First-principles data

| Formula | Space group | System | expt. | Method | Remark | Result |
|---|---|---|---|---|---|---|
| Sn₂BiScBa₂O₉ | Cmmm | - | - | MACE-MPA-0 (machine-learned potential) | - | formation energy -2.30 eV atom⁻¹ |
| MnAg₂SiSe₄ | I-4 | cell parameters taken from Na₂MnSiSe₄ | - | PBEsol+DMFT | - | maximum PM-phase persistent d-shell moment 4.827 μB; maximum instantaneous local moment of a d shell 4.845 μB |
| Sn₂CuAg₂ | I4/mmm | - | - | HISS | - | min. optical phonon freq. at Γ (imag. as negative) 27.68 cm^-1 |
| K₂Ba₂SbBi | P4mm | - | - | LDA | doubtful | direction-averaged hole mass mh (harmonic mean) 0.815 mₑ |
| In₂Cu₂NiAuHf₂ | P-4m2 | - | - | optPBE-vdW | - | atomic volume 17.2 A^3/atom |
| Cd₅MgSe₂Te₄ | P3m1 | - | - | HSE06 | - | atomic volume 32.9 A^3/atom |
| AlFe₂Re | F-43m | cell parameters taken from MnFe₂Al | - | r2SCAN+SOC | - | density of electronic states g(E) within roughly 0.2 eV on either side of the Fermi level 0.912 states/eV per atom; maximum site-projected spin moment 2.478 μB; maximum absolute local orbital moment 0.105 μB |
| C₂₂H₁₀Cl₄N₂ | P-1 | at a pressure of 1 GPa | - | r2SCAN+rVV10 | - | CBM effective mass 1.75 mₑ |
| SnGe4Si | P3m1 | - | - | r2SCAN | - | formation energy 0.06 eV atom⁻¹ |
| gold monosulfide (AuS) | P2₁/c | - | - | LDA | doubtful: it relaxed to a cell whose proportions differ from the given one's by over 8% | Voigt–Reuss–Hill shear modulus 15.61 GPa; isotropic Young's modulus in the Voigt–Reuss–Hill (VRH) scheme 43.86 GPa; Voigt-Reuss-Hill Poisson ratio ν_VRH 0.405; isotropic aggregate VP 3.081 km/s; polycrystalline shear wave velocity 1.232 km/s; elastic Debye temperature θD 157.1 K |
| Pd₂Ta₅ | I4/mmm | - | - | r2SCAN | - | density of electronic states g(E) within roughly 0.2 eV on either side of the Fermi level 0.792 states/eV per atom |
| C₄H₁₀Se | P2₁ | - | - | optB88-vdW | - | CBM effective mass 1.00 mₑ |
| B1 beryllium oxide | - | - | BeO (wurtzite, P63mc): band gap 10.6 eV | LDA | - | theoretical direct band gap 9.119 eV |
| InFeY | C2/m | at a pressure of 4 GPa | - | r2SCAN | - | net magnetization 0.37 μB per atom |
| L10 titanium aluminide | - | [001] axis strained uniaxially by -0.5% | - | MACE-MPA-0 (machine-learned potential) | - | atomic volume 16.1 A^3/atom |
| CrIr2Rh | P4/mmm | - | - | r2SCAN | - | net magnetization 0.37 μB per atom |
| Cu2Sb-type manganese aluminum germanide | - | under biaxial strain of -1.5% in the (001) plane | - | PBEsol | - | out-of-plane strain ε⊥ for the (001) orientation 0.933 % |
| Pd₃Ni | Cmmm | - | - | HSE06 | - | net magnetization 0.55 μB per atom |
| Al₄NP₂Sb | Pmm2 | cell parameters taken from Ga₄NP₂Sb | - | HSE06 | - | density of electronic states g(E) within roughly 0.2 eV on either side of the Fermi level 0.044 states/eV per atom |
| Al₆Ni₅ | Immm | under biaxial strain of -1% in the (001) plane | - | PBEsol | - | density of electronic states g(E) within roughly 0.4 eV on either side of the Fermi level 0.401 states/eV per atom; energy relative to the unstrained structure 2.664 meV per atom; average in-plane stress (tensile positive) -3.409 GPa |
| Pt2Ge3 | P-3m1 | - | - | BLYP | - | density of electronic states g(E) within roughly 0.2 eV on either side of the Fermi level 0.517 states/eV per atom |
| BiAlAg₂O₄ | P2/m | - | - | optB86b-vdW | - | CBM effective mass 0.66 mₑ |
| Nb₂PtS₆ | C2/m | at a pressure of 3 GPa | - | TM | - | density of electronic states g(E) within roughly 0.2 eV on either side of the Fermi level 0.149 states/eV per atom |
| Sn₂Al₆Mn | P-62m | - | - | PBEsol | - | density of electronic states g(E) within roughly 0.2 eV on either side of the Fermi level 0.299 states/eV per atom; spin polarisation near the Fermi level 2.64 %; maximum site-projected spin moment 0.631 μB |
| CdAsP | I2₁2₁2₁ | - | - | r2SCAN | - | atomic volume 23.9 A^3/atom |
| Pt₆Sr₂Si | C2/m | [100] axis strained uniaxially by +3% | - | r2SCAN | - | longest Pt–neighbour distance in the first coordination sphere 3.178 Å; ⟨ε⊥⟩ -0.908 % |
| Mg₂HgSeTe₂ | C222 | - | - | r2SCAN-L | doubtful: it includes the strain energy of another functional's geometry | formation energy -0.70 eV atom⁻¹ |
| FeIrPtGa | F-43m | on the lattice of FeIrNiGa | - | HSE06 | - | density of electronic states g(E) within roughly 0.2 eV on either side of the Fermi level 0.471 states/eV per atom; spin polarisation near the Fermi level -50.69 %; maximum site-projected spin moment 3.523 μB |
| Pd₂LiSb | Fm-3m | cell parameters taken from YPd₂Sb | - | sX-LDA | - | theoretical band gap 0.00 eV |
| oxygen (O) | C2/m | - | - | r2SCAN+D3(BJ) | - | atomic volume 11.4 A^3/atom |
| VMgN₂ | R-3m | AFM stacking of FM (10-11) layers | - | PBEsol | - | net magnetization 0.00 μB per atom |
| V2Mn | I4/mmm | - | - | OFR2 | - | theoretical band gap 0.00 eV |